With MACE-MPA-0 (machine-learned potential), we obtain for orthorhombic ordered GeS0.5Se0.5 [Pmc21, orthorhombic] (remark: doubtful: it includes the strain energy of another functional's geometry) a formation energy of -0.24 eV/atom.
Calculations on monoclinic ordered HgSe0.2Te0.8 [Cm, monoclinic] with DFT-PBEsol yield a formation energy of -0.13 eV/atom.
With PET-MAD-S 1.6 (machine-learned potential), we obtain for WC-type TaC a formation energy of -0.29 eV/atom. In the lab, TaC (Fm-3m) shows a formation enthalpy of -34 kcal/mol (298 K).
With MACE-MPA-0 (machine-learned potential), we obtain for tetragonal PbSn4Se5 [I4/mmm, tetragonal] a formation energy of -0.46 eV/atom.
Calculations on rock-salt SnTe [Fm-3m] with DFT (LDA) (remark: doubtful: it includes the strain energy of another functional's geometry) yield a formation energy of -0.28 eV/atom. In the lab, it shows a formation enthalpy of -60.7 kJ/mol (298 K).
With DFT (r2SCAN), we obtain for tetragonal GaNbO4 [I-4m2, tetragonal] a formation energy of -2.49 eV/atom.
Calculations on rhombohedral OsPt4 [R-3m, rhombohedral] with MACE-MPA-0 (machine-learned potential) yield a formation energy of 0.04 eV/atom.
With PBE+D3(BJ), we obtain for Cd2Zn3S5 [R3m] (remark: doubtful: it includes the strain energy of another functional's geometry) a formation energy of -0.76 eV/atom.
Calculations on monoclinic Hf3GeO8 [C2/m, monoclinic] with SevenNet-0 (machine-learned potential) yield a formation energy of -3.05 eV/atom.
With PBE+D3(BJ), we obtain for a sheet of TiSnS4 [P2/m] (1 layer) a formation energy of -0.82 eV/atom.
With PBE+D3(BJ), we obtain for monoclinic ordered Bi2In0.5Ga0.5SbTe6 [Pm, monoclinic] a formation energy of -0.19 eV/atom.
Calculations on triclinic In3GaAl2P2As4 [P1, triclinic] with DFT-PBEsol yield a formation energy of -0.31 eV/atom.
Calculations on rhombohedral ordered In0.5Ga0.5Se [R3m, rhombohedral] with PBE+D3 (remark: doubtful: it includes the strain energy of another functional's geometry) yield a formation energy of -0.54 eV/atom.
Calculations on monoclinic As2Se3 [P21/c] with RPBE+D3 (remark: doubtful: it includes the strain energy of another functional's geometry) yield a formation energy of -0.12 eV/atom. In the lab, it shows a formation enthalpy of -86.11 kJ/mol, or -0.1785 eV/atom (powder, 298.15 K, fluorine combustion calorimetry).
Calculations on AlB5P5N [P31m] with DFT-PBE yield a formation energy of -0.30 eV/atom.
With PET-OMat-S (machine-learned potential), we obtain for monoclinic ordered RuTe0.5Se1.5 [P21, monoclinic] a formation energy of -0.36 eV/atom.
Calculations on Cs2PbSnI5Br [Pmmm] with DFT-PBEsol yield a formation energy of -1.19 eV/atom.
Calculations on monoclinic ordered Sn0.5Ge2Si0.5N4 [C2/m, monoclinic] with MACE-MPA-0 (machine-learned potential) yield a formation energy of -0.09 eV/atom.
With DFT-PBEsol, we obtain for a nanosheet of NbW3S4Se4 a formation energy of -0.80 eV/atom.
With PBE+D3(BJ), we obtain for monoclinic Al4N3F3 [C2, monoclinic] (remark: doubtful: it includes the strain energy of another functional's geometry) a formation energy of -1.98 eV/atom.
With AM05, we obtain for tetragonal Rb2SnClI5 [I4mm, tetragonal] a formation energy of -1.03 eV/atom.
Calculations on monoclinic PbSi3Sn4 [Cm, monoclinic] with vdW-DF-C09 yield a formation energy of 0.21 eV/atom.
With SevenNet-l3i5 (machine-learned potential), we obtain for tetragonal AgO [P42/mmc, tetragonal] a formation energy of -0.09 eV/atom. In the lab, AgO (P21/c) shows a formation enthalpy of -12 kJ/mol, or -0.063 eV per atom (at 298 K).
With DFT-PBE, we obtain for orthorhombic ordered NbAs0.5P0.5 [Imm2, orthorhombic] (remark: doubtful: it includes the strain energy of another functional's geometry) a formation energy of -0.85 eV/atom.